| formula | symmetry | system | method | remark | result | expt. |
|---|---|---|---|---|---|---|
| tetragonal CuIrMo₆ | P4/mmm | - | PET-OMAD-S (machine-learned potential) | doubtful: it relaxed to a cell whose proportions differ from the given one's by over 8% | elastic tensor component C44 129.5 GPa; Hill-averaged Poisson ratio 0.355 | - |
| (001) orthorhombic Ru₂ThB₂ surface | Fddd | 7.5 Å thick layer | r2SCAN+SOC | - | D(E) averaged from about 0.2 eV below to about 0.2 eV above E_F 0.558 states/eV per atom | - |
| sinoite (disilicon dinitride oxide) | - | (010) facet, 5.5 Å thick layer | LDA | - | electron affinity 4.0 eV | - |
| orthorhombic Ga₃PAs₂ | Imm2 | - | PBE | - | average volume per atom 23 Å3/atom | - |
| monoclinic BiSb₃Se₂Te₄ | Cm | - | PBE | - | average volume per atom 34 Å3/atom | - |
| orthorhombic CrBiS₂Br₂ | Pmm2 | two-dimensional (2D) nanosheet, thickness of 2 layers | vdW-DF2 | doubtful | electron work function 6.4 eV | - |
| trigonal YLa₅O₉ | P3m1 | neutral vacancy on the lanthanum sublattice (site 3 of 5), 45-atom supercell, referenced to the pure elements | PBEsol | - | defect formation enthalpy ΔH_f 12.8 eV | - |
| baddeleyite (zirconium dioxide) | - | (001) facet, 5.3 Å thick layer | HSE06@PBE | - | E_vac − E_VBM 8.3 eV | - |
| manganese metagermanate ilmenite | - | tin replacing germanium, 1 of 8 replaced | WC | - | total magnetization of the cell 0.000 Bohr magnetons; maximum spin magnetic moment on a single atom 4.425 Bohr magnetons | - |
| Ta2MoWS8 | - | sheet | PET-OMAD-S (machine-learned potential) | - | formation energy per atom -1.0 eV atom⁻¹ | - |
| tetragonal osmium dioxide | P4₂/mnm | - | r²SCAN | - | average volume per atom 11 Å3/atom | volume 10.75 Å³/atom (diffraction) |
| monoclinic Hf₂PS₂Cl | Pm | - | PBE+D3(BJ) | without LO-TO splitting | ω_max(Γ) 334 1/cm | - |